Relaxed structures from a DFT study of Ir on Si's site in GeSi (F-43m); ordered model

They can include metastable forms, forms that only their symmetry keeps from distorting, and reference structures, such as a clean host or a free molecule. Many lattices were held, and may come from another functional.

A supercell with the defect (32 Ge, 1 Ir and 31 Si atoms, charge +1), relaxed in r2SCAN:
64
Lattice="0 11.1066 0 -11.1066 0 0 0 0 11.1066" pbc="T T T"
Ge -11.104 0.003 0.003
Ge -5.546 0 -0.001
Ge -8.333 2.774 0.003
Ge -2.784 2.777 -0.001
Ge 0 5.561 -0.001
Ge -8.329 8.323 -0.001
Ir -9.718 1.388 1.388
Si -4.165 1.389 1.388
Si -6.939 4.168 1.409
Si -1.391 4.168 1.367
Si -9.718 6.942 1.388
Si -4.165 6.942 1.388
Si -6.939 9.716 1.367
Si -1.391 9.716 1.409
Ge -8.333 0.003 2.774
Ge -2.784 0 2.777
Ge -11.103 2.774 2.773
Ge -5.545 2.777 2.777
Ge -8.329 5.561 2.777
Ge -2.776 5.553 2.784
Ge -5.554 8.331 2.784
Ge -0.001 8.323 2.777
Si -6.939 1.41 4.167
Si -1.391 1.367 4.167
Si -9.697 4.168 4.167
Si -4.164 4.166 4.166
Si -6.94 6.942 4.166
Si -1.389 6.941 4.166
Si -9.739 9.716 4.167
Si -4.165 9.717 4.166
Ge -0.001 0 5.561
Ge -8.329 2.777 5.561
Ge -2.776 2.784 5.552
Ge -5.552 5.555 5.555
Ge -0.007 5.553 5.552
Ge -8.323 8.331 5.552
Ge -2.778 8.329 5.555
Ge -5.554 11.1 5.552
Si -9.718 1.388 6.941
Si -4.165 1.389 6.942
Si -6.941 4.166 6.942
Si -1.389 4.166 6.941
Si -9.718 6.942 6.942
Si -4.165 6.942 6.942
Si -6.94 9.717 6.941
Si -1.389 9.717 6.942
Ge -8.329 0 8.322
Ge -5.554 2.784 8.331
Ge 0 2.777 8.322
Ge -8.323 5.553 8.331
Ge -2.778 5.555 8.329
Ge -5.552 8.329 8.329
Ge -0.007 8.331 8.331
Ge -2.776 11.1 8.331
Si -6.939 1.367 9.716
Si -1.391 1.41 9.716
Si -9.739 4.168 9.716
Si -4.165 4.166 9.717
Si -6.941 6.941 9.717
Si -1.389 6.942 9.717
Si -9.697 9.716 9.716
Si -4.164 9.717 9.717
Ge -5.554 5.553 11.099
Ge -2.776 8.331 11.099

A supercell with the defect (108 Ge, 1 Ir and 107 Si atoms, charge +1), relaxed in r2SCAN:
216
Lattice="0 16.6599 0 -16.6599 0 0 0 0 16.6599" pbc="T T T"
Ge -16.653 0.007 0.006
Ge -5.555 0 0
Ge -13.89 2.77 0.006
Ge -8.327 2.777 0
Ge -5.554 5.554 0
Ge -13.883 8.332 0
Ge -8.331 8.329 -0.002
Ge -2.777 8.332 0
Ge -11.106 11.105 0
Ge -5.552 11.108 -0.002
Ge 0 11.105 0
Ge -8.328 13.883 0
Ir -15.272 1.388 1.389
Si -9.714 1.388 1.389
Si -4.17 1.388 1.389
Si -12.494 4.166 1.408
Si -6.942 4.165 1.389
Si -1.39 4.166 1.369
Si -15.272 6.946 1.389
Si -9.72 6.94 1.393
Si -4.164 6.94 1.384
Si -12.494 9.718 1.389
Si -6.942 9.718 1.389
Si -1.389 9.718 1.389
Si -15.272 12.49 1.389
Si -9.72 12.496 1.384
Si -4.164 12.496 1.393
Si -12.494 15.27 1.369
Si -6.942 15.27 1.389
Si -1.39 15.27 1.408
Ge -13.89 0.007 2.77
Ge -8.327 0 2.776
Ge -2.786 -0.001 2.778
Ge -16.653 2.77 2.77
Ge -11.096 2.779 2.778
Ge -5.555 2.777 2.776
Ge -13.881 5.564 2.778
Ge -8.328 5.554 2.776
Ge -2.776 5.553 2.782
Ge -11.106 8.332 2.776
Ge -5.552 8.329 2.777
Ge 0 8.332 2.776
Ge -13.883 11.105 2.776
Ge -8.331 11.108 2.777
Ge -2.777 11.105 2.776
Ge -11.107 13.884 2.782
Ge -5.554 13.883 2.776
Ge -0.001 13.874 2.778
Si -12.494 1.408 4.167
Si -6.942 1.388 4.166
Si -1.39 1.368 4.167
Si -15.252 4.166 4.167
Si -9.714 4.169 4.169
Si -4.166 4.163 4.163
Si -12.491 6.946 4.169
Si -6.942 6.942 4.165
Si -1.387 6.942 4.163
Si -15.272 9.718 4.166
Si -9.718 9.718 4.165
Si -4.166 9.717 4.165
Si -12.497 12.493 4.163
Si -6.942 12.494 4.165
Si -1.393 12.49 4.169
Si -15.292 15.27 4.167
Si -9.717 15.273 4.163
Si -4.17 15.267 4.169
Ge -5.554 0 5.553
Ge -0.001 -0.001 5.563
Ge -13.881 2.779 5.563
Ge -8.328 2.777 5.553
Ge -2.776 2.783 5.552
Ge -11.106 5.554 5.553
Ge -5.553 5.554 5.554
Ge -0.005 5.553 5.552
Ge -13.883 8.332 5.553
Ge -8.329 8.331 5.553
Ge -2.777 8.33 5.554
Ge -11.106 11.107 5.554
Ge -5.553 11.106 5.553
Ge 0 11.105 5.553
Ge -13.877 13.884 5.552
Ge -8.33 13.883 5.554
Ge -2.777 13.883 5.553
Ge -11.107 16.654 5.552
Si -15.272 1.388 6.946
Si -9.72 1.393 6.94
Si -4.164 1.383 6.94
Si -12.491 4.169 6.947
Si -6.942 4.165 6.942
Si -1.387 4.163 6.943
Si -15.267 6.94 6.94
Si -9.718 6.942 6.943
Si -4.165 6.941 6.942
Si -12.495 9.718 6.942
Si -6.942 9.718 6.942
Si -1.389 9.717 6.942
Si -15.276 12.496 6.94
Si -9.719 12.495 6.942
Si -4.166 12.494 6.943
Si -12.497 15.273 6.943
Si -6.942 15.271 6.942
Si -1.393 15.267 6.947
Ge -13.883 0 8.332
Ge -8.331 -0.001 8.328
Ge -2.777 0 8.331
Ge -11.106 2.777 8.331
Ge -5.552 2.778 8.328
Ge 0 2.777 8.332
Ge -13.883 5.554 8.331
Ge -8.329 5.554 8.33
Ge -2.777 5.554 8.329
Ge -11.106 8.331 8.33
Ge -5.553 8.33 8.33
Ge -0.001 8.329 8.328
Ge -13.882 11.108 8.328
Ge -8.329 11.107 8.33
Ge -2.777 11.106 8.33
Ge -11.106 13.883 8.329
Ge -5.553 13.883 8.33
Ge 0 13.883 8.331
Si -12.494 1.388 9.719
Si -6.942 1.388 9.719
Si -1.389 1.388 9.719
Si -15.272 4.165 9.719
Si -9.718 4.165 9.719
Si -4.166 4.165 9.718
Si -12.495 6.942 9.719
Si -6.942 6.941 9.719
Si -1.389 6.942 9.718
Si -15.272 9.718 9.719
Si -9.718 9.718 9.719
Si -4.166 9.718 9.719
Si -12.495 12.494 9.718
Si -6.942 12.494 9.719
Si -1.389 12.494 9.719
Si -15.272 15.27 9.719
Si -9.718 15.271 9.718
Si -4.166 15.271 9.719
Ge -11.106 0 11.105
Ge -5.552 -0.001 11.108
Ge 0 0 11.104
Ge -13.883 2.777 11.104
Ge -8.331 2.778 11.108
Ge -2.777 2.777 11.105
Ge -11.106 5.554 11.106
Ge -5.553 5.554 11.106
Ge 0 5.554 11.105
Ge -13.882 8.329 11.108
Ge -8.329 8.33 11.106
Ge -2.777 8.331 11.106
Ge -11.106 11.106 11.106
Ge -5.553 11.107 11.106
Ge -0.001 11.108 11.108
Ge -13.883 13.883 11.105
Ge -8.329 13.883 11.106
Ge -2.777 13.883 11.106
Si -15.272 1.388 12.491
Si -9.72 1.383 12.497
Si -4.164 1.393 12.497
Si -12.497 4.163 12.494
Si -6.942 4.165 12.495
Si -1.393 4.169 12.491
Si -15.276 6.94 12.497
Si -9.719 6.941 12.495
Si -4.166 6.942 12.495
Si -12.495 9.717 12.495
Si -6.942 9.718 12.495
Si -1.389 9.718 12.495
Si -15.267 12.496 12.497
Si -9.718 12.494 12.495
Si -4.165 12.495 12.495
Si -12.491 15.267 12.491
Si -6.942 15.271 12.495
Si -1.387 15.273 12.494
Ge -13.881 -0.001 13.873
Ge -8.328 0 13.882
Ge -11.107 2.783 13.884
Ge -5.554 2.777 13.882
Ge -0.001 2.779 13.873
Ge -13.877 5.553 13.884
Ge -8.33 5.554 13.882
Ge -2.777 5.554 13.882
Ge -11.106 8.33 13.882
Ge -5.553 8.331 13.883
Ge 0 8.332 13.882
Ge -13.883 11.105 13.882
Ge -8.329 11.106 13.883
Ge -2.777 11.107 13.882
Ge -11.106 13.883 13.882
Ge -5.553 13.883 13.882
Ge -0.005 13.884 13.884
Ge -2.776 16.654 13.884
Si -12.494 1.368 15.27
Si -6.942 1.388 15.271
Si -1.39 1.408 15.27
Si -15.292 4.166 15.27
Si -9.717 4.163 15.274
Si -4.17 4.169 15.268
Si -12.497 6.942 15.274
Si -6.942 6.942 15.272
Si -1.393 6.946 15.268
Si -15.272 9.718 15.271
Si -9.718 9.717 15.272
Si -4.166 9.718 15.272
Si -12.491 12.49 15.268
Si -6.942 12.494 15.272
Si -1.387 12.493 15.274
Si -15.252 15.27 15.27
Si -9.714 15.267 15.268
Si -4.166 15.273 15.274
Ge -11.096 -0.001 16.658
Ge -2.786 2.779 16.658
Ge -11.107 5.553 16.654
Ge -0.001 5.564 16.658
Ge -13.881 13.874 16.658
Ge -2.776 13.884 16.654

A supercell with the defect (32 Ge, 1 Ir and 31 Si atoms, charge +1), relaxed in HSE06 with r2SCAN's correction to the forces for the k-mesh:
64
Lattice="0 11.0927 0 -11.0927 0 0 0 0 11.0927" pbc="T T T"
Ge 0 0 0.001
Ge -8.32 2.773 0
Ir -9.707 1.386 1.387
Si -4.161 1.386 1.387
Si -6.931 4.162 1.408
Si -1.389 4.161 1.363
Si -9.707 6.932 1.387
Si -4.161 6.932 1.387
Si -6.932 9.704 1.363
Si -1.391 9.702 1.411
Ge -8.321 0 2.773
Ge -2.782 0 2.774
Ge -5.537 2.775 2.772
Ge 0 2.772 2.773
Ge -2.771 5.545 2.779
Ge -8.317 5.556 2.772
Ge -5.548 8.322 2.78
Ge 0 8.311 2.774
Si -6.932 1.41 4.162
Si -1.391 1.362 4.164
Si -9.683 4.161 4.162
Si -4.16 4.16 4.162
Si -6.933 6.933 4.162
Si -1.389 6.931 4.162
Si -9.73 9.702 4.164
Si -4.162 9.704 4.162
Ge -2.772 2.781 5.545
Ge -5.544 5.549 5.547
Ge -0.006 5.545 5.544
Ge -8.312 8.321 5.545
Ge -2.774 8.319 5.547
Ge -5.548 11.086 5.544
Ge 0 0 5.555
Ge -8.318 2.775 5.554
Si -9.707 1.386 6.934
Si -4.16 1.386 6.934
Si -6.932 4.161 6.934
Si -1.389 4.16 6.933
Si -9.707 6.932 6.934
Si -4.161 6.932 6.934
Si -6.933 9.704 6.933
Si -1.389 9.704 6.935
Ge -8.317 0.001 8.31
Ge -5.546 2.781 8.32
Ge 0.001 2.775 8.31
Ge -8.311 5.546 8.32
Ge -2.773 5.549 8.317
Ge -5.544 8.319 8.317
Ge -0.007 8.322 8.321
Ge -2.771 11.086 8.321
Si -6.931 1.365 9.704
Si -1.389 1.41 9.705
Si -9.728 4.162 9.704
Si -4.161 4.161 9.705
Si -6.932 6.932 9.705
Si -1.389 6.933 9.706
Si -9.683 9.704 9.705
Si -4.16 9.704 9.706
Ge -5.537 0.001 11.09
Ge -2.781 2.775 11.091
Ge -5.546 5.546 11.084
Ge 0.001 5.556 11.09
Ge -8.318 8.311 11.091
Ge -2.772 8.321 11.085

A supercell with the defect (32 Ge, 1 Ir and 31 Si atoms, charge +1), relaxed in PBEsol with r2SCAN's correction to the forces for the k-mesh:
64
Lattice="0 11.1205 0 -11.1205 0 0 0 0 11.1205" pbc="T T T"
Ge -11.109 0.011 0.011
Ge -5.553 0 0
Ge -8.345 2.775 0.005
Ge -2.787 2.78 0
Ge 0 5.568 0
Ge -8.34 8.333 0
Ir -9.726 1.394 1.386
Si -4.171 1.389 1.391
Si -6.949 4.171 1.412
Si -1.392 4.17 1.371
Si -9.731 6.949 1.391
Si -4.171 6.95 1.389
Si -6.951 9.728 1.371
Si -1.392 9.729 1.411
Ge -8.352 0.011 2.769
Ge -2.787 0 2.78
Ge -11.109 2.769 2.769
Ge -5.553 2.78 2.78
Ge -8.34 5.568 2.78
Ge -2.778 5.56 2.787
Ge -5.56 8.342 2.787
Ge 0 8.334 2.78
Si -6.951 1.409 4.172
Si -1.392 1.369 4.172
Si -9.711 4.17 4.172
Si -4.171 4.171 4.171
Si -6.95 6.95 4.171
Si -1.392 6.95 4.172
Si -9.752 9.729 4.172
Si -4.171 9.729 4.172
Ge 0 0 5.567
Ge -8.34 2.78 5.568
Ge -2.777 2.789 5.558
Ge -5.559 5.562 5.561
Ge -0.006 5.56 5.558
Ge -8.332 8.343 5.558
Ge -2.781 8.339 5.562
Ge -5.56 11.114 5.559
Si -9.731 1.389 6.952
Si -4.171 1.391 6.951
Si -6.95 4.17 6.951
Si -1.391 4.171 6.951
Si -9.73 6.95 6.951
Si -4.171 6.95 6.951
Si -6.95 9.729 6.951
Si -1.392 9.729 6.951
Ge -8.34 0 8.333
Ge -5.561 2.788 8.341
Ge 0 2.78 8.333
Ge -8.333 5.56 8.341
Ge -2.781 5.562 8.339
Ge -5.559 8.339 8.339
Ge -0.007 8.342 8.341
Ge -2.779 11.114 8.341
Si -6.949 1.368 9.729
Si -1.392 1.409 9.731
Si -9.753 4.171 9.729
Si -4.171 4.17 9.73
Si -6.95 6.949 9.73
Si -1.391 6.95 9.73
Si -9.711 9.728 9.731
Si -4.171 9.729 9.73
Ge -5.561 5.56 11.113
Ge -2.777 8.343 11.112
